Cs10CrAs14O4I2 (P1)
functional: r2SCAN+rVV10
shear modulus: 4 GPa
E: 11 GPa

Mn2Fe3Ge (P63/mmc)
functional: r2SCAN
shear modulus: 77 GPa
E: 191 GPa

Ca2La2Cu3O8 (I4/mmm)
functional: r2SCAN+U
shear modulus: 74 GPa
E: 189 GPa

PmMn2Ge2 (I4/mmm)
functional: r2SCAN
shear modulus: 56 GPa
E: 136 GPa

Mn2FeGe (I-4m2)
functional: r2SCAN
shear modulus: 61 GPa
E: 150 GPa

NbO-type MoN
functional: r2SCAN
shear modulus: 207.1 GPa
E: 515 GPa
experimental value: MoN (P63mc): shear modulus = 190 GPa (ultrasonic sound velocities)

Co6GaGe (P-6m2)
functional: r2SCAN
shear modulus: 43 GPa
E: 118 GPa

MoMnC (Pmn2_1)
functional: r2SCAN
shear modulus: 111 GPa
E: 281 GPa

Cu5In3 (Pm)
functional: r2SCAN
shear modulus: 31.1 GPa
E: 82.9 GPa

Ta2Mn2Fe2Si5 (Ibam)
functional: r2SCAN
shear modulus: 107 GPa
E: 267 GPa

Ca2CuGe2As (R3m)
functional: r2SCAN
shear modulus: 42 GPa
E: 104 GPa

La2Mo2O7 (Fd-3m)
functional: r2SCAN
shear modulus: 79 GPa
E: 208 GPa

FeB2 (R-3m)
functional: r2SCAN
shear modulus: 188 GPa
E: 442 GPa

Pt2InSb (Pmn21)
functional: r2SCAN+rVV10
shear modulus: 39 GPa
E: 106 GPa

V2CrAl (F-43m)
functional: r2SCAN
shear modulus: 84 GPa
E: 203 GPa

FeMoO3 (P6_3/mmc)
functional: r2SCAN+U
shear modulus: 72 GPa
E: 192 GPa

P4S10 (Cc)
functional: r2SCAN+D4
shear modulus: 3 GPa
E: 7 GPa

LiMn2O3 (P-1)
functional: r2SCAN+U
shear modulus: 78 GPa
E: 197 GPa

CoMo3S8 (P3m1)
functional: r2SCAN
shear modulus: 27 GPa
E: 65 GPa

Nb4C3N (R-3m)
functional: r2SCAN
shear modulus: 186 GPa
E: 465 GPa

Hf3Zn2 (I4/mmm)
functional: r2SCAN
shear modulus: 55 GPa
E: 143 GPa

CsSnI3 (Pnma)
functional: r2SCAN
shear modulus: 7 GPa
E: 19 GPa

Cr2UO6 (P4_2/mnm)
functional: r2SCAN+U
shear modulus: 85 GPa
E: 222 GPa

Rh2Pd2CdZn3 (P4/mmm)
functional: r2SCAN
shear modulus: 55 GPa
E: 149 GPa

MnTcO3 (C2/c)
functional: r2SCAN+U
shear modulus: 61 GPa
E: 163 GPa

Tl3LuCd4Zn6Mn2Sc2S18 (R-3m)
functional: r2SCAN
shear modulus: 26 GPa
E: 68 GPa

TlPb2BiSe4 (P4/mmm)
functional: r2SCAN+rVV10
shear modulus: 24 GPa
E: 63 GPa

InCrO3 (Pnma)
functional: r2SCAN
shear modulus: 99 GPa
E: 256 GPa

Nb6Mn6ZnGaSi4 (P-62m)
functional: r2SCAN
shear modulus: 96 GPa
E: 238 GPa

La4MgTi3O12 (P-1)
functional: r2SCAN+U
shear modulus: 79 GPa
E: 204 GPa

HfIrBe4 (F-43m)
functional: r2SCAN
shear modulus: 91.5 GPa
E: 235 GPa

Y3ScCu4Ge2Si2 (Cmc21)
functional: r2SCAN+rVV10
shear modulus: 64 GPa
E: 158 GPa